WSSe (Pm, no. 6) / HSEsol / calculated width of the largest electronic gap close to EF 1.363 eV / calculated energy of the lowest unoccupied state relative to the highest occupied state 1.363 eV; vs measured: WSSe (P3m1): optical gap = 1.84 eV (film, 1 layer, photoluminescence band centre)
Cd2HgZnTe4 (Amm2, no. 38) / r2SCAN meta-GGA / calculated width of the largest electronic gap close to EF 0.703 eV / calculated energy of the lowest unoccupied state relative to the highest occupied state 0.703 eV
BaZrO3 (I4/mcm, no. 140), Pb substituting for Zr (Pb(Zr)), 1 in every 8 substituted / DD-PBE0 / calculated width of the largest electronic gap close to EF 4.606 eV / calculated energy of the lowest unoccupied state relative to the highest occupied state 4.606 eV; vs measured: undoped BaZrO3 (perovskite, Pm-3m): band gap = 5.0 eV (powder, optical spectroscopy)
SnS2 (Fd-3m, no. 227), Te substituting for S (Te(S)), 1 in every 32 substituted / DFT (PBEsol) / calculated width of the largest electronic gap close to EF 0.727 eV / calculated energy of the lowest unoccupied state relative to the highest occupied state 0.727 eV; vs measured: undoped SnS2 (CdI2 type, P-3m1): band gap = 2.21 eV (indirect, optical absorption)
Fr2AgSbCl6 (Fm-3m, no. 225) / HSE06 hybrid DFT / calculated width of the largest electronic gap close to EF 2.253 eV / calculated energy of the lowest unoccupied state relative to the highest occupied state 2.253 eV
Zr3TiO8 (P-43m, no. 215), Hf substituting for Ti (Hf(Ti)), 1 in every 4 substituted / HSE06 hybrid DFT / calculated width of the largest electronic gap close to EF 5.264 eV / calculated energy of the lowest unoccupied state relative to the highest occupied state 5.264 eV
BaTlO6I (P312, no. 149), neutral Cu interstitial defect (Cu(i)), supercell size: 27 atoms / HSE06 hybrid DFT (remark: doubtful: a label or description may not fit the structure that was computed) / calculated width of the largest electronic gap close to EF 2.326 eV / calculated energy of the lowest unoccupied state relative to the highest occupied state 2.326 eV
elpasolite Rb2NaInF6, Mg substituting for Na (Mg(Na)), 1 in every 4 substituted / DFT (PBEsol) / calculated width of the largest electronic gap close to EF 5.012 eV / calculated energy of the lowest unoccupied state relative to the highest occupied state 0.000 eV
stannite Cu2ZnGeSe4, Li substituting for Cu (Li(Cu)), 1 in every 8 substituted / LC-ωPBE / calculated width of the largest electronic gap close to EF 5.845 eV / calculated energy of the lowest unoccupied state relative to the highest occupied state 5.845 eV; vs measured: undoped Cu2ZnGeSe4 (phase not stated): band gap = 1.63 eV (direct)
Ba2PbB6O12 (R-3, no. 148) / r2SCAN meta-GGA / calculated width of the largest electronic gap close to EF 4.539 eV / calculated energy of the lowest unoccupied state relative to the highest occupied state 4.539 eV
BeSe, As substituting for Se (As(Se)) in a sheet, 12.5% As doping / DFT-LDA / calculated width of the largest electronic gap close to EF 2.382 eV / calculated energy of the lowest unoccupied state relative to the highest occupied state 0.000 eV
Ba2YInSe5 (P2_1, no. 4) / WC / calculated width of the largest electronic gap close to EF 1.158 eV / calculated energy of the lowest unoccupied state relative to the highest occupied state 1.158 eV; vs measured: Ba2YInSe5 (Cmc21): band gap = 2.31 eV (powder, diffuse reflectance)
CaIrO3-type MgGeO3, Nb substituting for Ge (Nb(Ge)), 1 in every 6 substituted / evGW0@r²SCAN / calculated width of the largest electronic gap close to EF 2.587 eV / calculated energy of the lowest unoccupied state relative to the highest occupied state 2.171 eV; vs measured: undoped MgGeO3 (Pbca): optical gap = 5.68 eV (polycrystal, 295 K, diffuse reflectance)
In4AlAsSb4 (P1, no. 1), Ga substituting for In (Ga(In)) (site 4 of 4), 1 in every 12 substituted / TPSSh / calculated width of the largest electronic gap close to EF 0.475 eV / calculated energy of the lowest unoccupied state relative to the highest occupied state 0.475 eV
LiTl2SbCl6 (C2/m, no. 12), neutral vacant Tl site (Va(Tl)), supercell size: 30 atoms / HSE06 hybrid DFT / calculated width of the largest electronic gap close to EF 2.516 eV / calculated energy of the lowest unoccupied state relative to the highest occupied state 0.850 eV / net μ_spin per cell 1 Bohr magnetons / largest on-site spin moment 0.213 Bohr magnetons
Na2GeS3 (P2_1/c, no. 14), Ga substituting for Ge (Ga(Ge)), 25% Ga doping / HSE06 hybrid DFT / calculated width of the largest electronic gap close to EF 3.040 eV / calculated energy of the lowest unoccupied state relative to the highest occupied state 0.395 eV / net μ_spin per cell 1 Bohr magnetons / largest on-site spin moment 0.419 Bohr magnetons
Mg2Cd4Se3Te3 (Cm, no. 8), neutral vacant Cd site (Va(Cd)) (site 1 of 4), supercell size: 36 atoms / DFT (PBEsol) / calculated width of the largest electronic gap close to EF 0.962 eV / calculated energy of the lowest unoccupied state relative to the highest occupied state 0.000 eV
ZrSSe (P3m1), N substituting for Se (site 5 of 5), 1 in 15 / HSE06+D3(BJ) (remark: doubtful) / calculated width of the largest electronic gap close to EF 0.937 eV; vs measured: ZrSSe (P-3m1): band gap = 1.46 eV (single crystal, n-type, approximate)
ScAgH4Cr2O10 (P-1, no. 2), neutral H self-interstitial (H(i)), supercell size: 36 atoms / AM05 / calculated width of the largest electronic gap close to EF 1.249 eV / calculated energy of the lowest unoccupied state relative to the highest occupied state 0.212 eV
layered hexagonal MgMoN2, Pt substituting for Mg (Pt(Mg)), 1 in every 8 substituted / HSE06 hybrid DFT / calculated width of the largest electronic gap close to EF 0.404 eV / calculated energy of the lowest unoccupied state relative to the highest occupied state 0.000 eV
Mg3Zn5S5Se3 (Pm) / r²SCANh / calculated width of the largest electronic gap close to EF 3.031 eV / calculated energy of the lowest unoccupied state relative to the highest occupied state 3.031 eV
Cu2ZnSnO4 (C2/m), neutral Sn vacancy, 32-atom cell / HSE06 hybrid DFT / calculated width of the largest electronic gap close to EF 0.918 eV / calculated energy of the lowest unoccupied state relative to the highest occupied state 0.000 eV / net μ_spin per cell 4 Bohr magnetons / largest on-site spin moment 0.478 Bohr magnetons
lithium niobate-type ZnGeO3, Te substituting for Zn (Te(Zn)), 1 in every 8 substituted / rVV10 / calculated width of the largest electronic gap close to EF 1.172 eV / calculated energy of the lowest unoccupied state relative to the highest occupied state 1.172 eV
Li3ClI2 (Imm2), neutral Cl vacancy, 30-atom cell / HSE06 hybrid DFT / calculated width of the largest electronic gap close to EF 2.862 eV / calculated energy of the lowest unoccupied state relative to the highest occupied state 1.237 eV / net μ_spin per cell 1 Bohr magnetons / largest on-site spin moment 0.070 Bohr magnetons
NaBeP (P-6m2, no. 187), In substituting for Be (In(Be)), 1 in every 12 substituted / TPSS / calculated width of the largest electronic gap close to EF 0.562 eV / calculated energy of the lowest unoccupied state relative to the highest occupied state 0.000 eV
TiMnO4 (Cccm, no. 66), neutral vacant Ti site (Va(Ti)), supercell size: 36 atoms / HISS (remark: doubtful: the result may owe much to the strain of another method's geometry) / calculated width of the largest electronic gap close to EF 2.449 eV / calculated energy of the lowest unoccupied state relative to the highest occupied state 2.449 eV
CsRbY2Se4 (P-6m2, no. 187), neutral vacant Y site (Va(Y)), supercell size: 32 atoms / r2SCAN meta-GGA / calculated width of the largest electronic gap close to EF 1.804 eV / calculated energy of the lowest unoccupied state relative to the highest occupied state 0.000 eV
stannite-type Ag2ZnSnS4, Pd substituting for Ag (Pd(Ag)), 1 in every 8 substituted / HSE06 hybrid DFT / calculated width of the largest electronic gap close to EF 0.374 eV / calculated energy of the lowest unoccupied state relative to the highest occupied state 0.000 eV / net μ_spin per cell 1 Bohr magnetons / largest on-site spin moment 0.496 Bohr magnetons
B3Si (Imma) / B3PW91 / calculated width of the largest electronic gap close to EF 2.480 eV / calculated energy of the lowest unoccupied state relative to the highest occupied state 2.480 eV; vs measured: band gap = 2.0 eV (diffuse reflectance)
MgCd5Te6 (P-4m2), P substituting for Te (site 1 of 3), 1 in 12 / r²SCAN+D4 / calculated width of the largest electronic gap close to EF 1.408 eV / calculated energy of the lowest unoccupied state relative to the highest occupied state 0.000 eV
ε-InSe, Cu substituting for In (Cu(In)) (site 2 of 2), 1 in every 16 substituted / r2SCAN meta-GGA / calculated width of the largest electronic gap close to EF 0.419 eV / calculated energy of the lowest unoccupied state relative to the highest occupied state 0.198 eV; vs measured: undoped InSe (P-6m2): band gap = 1.31 eV (4 K, near-band-edge photoluminescence peak)
As2SSe2 (P-1), Si substituting for As (next to 3 Se), 1 in 12 / TASK / calculated width of the largest electronic gap close to EF 0.688 eV / calculated energy of the lowest unoccupied state relative to the highest occupied state 0.000 eV; vs measured: undoped As2SSe2 (amorphous): optical gap = 1.94 eV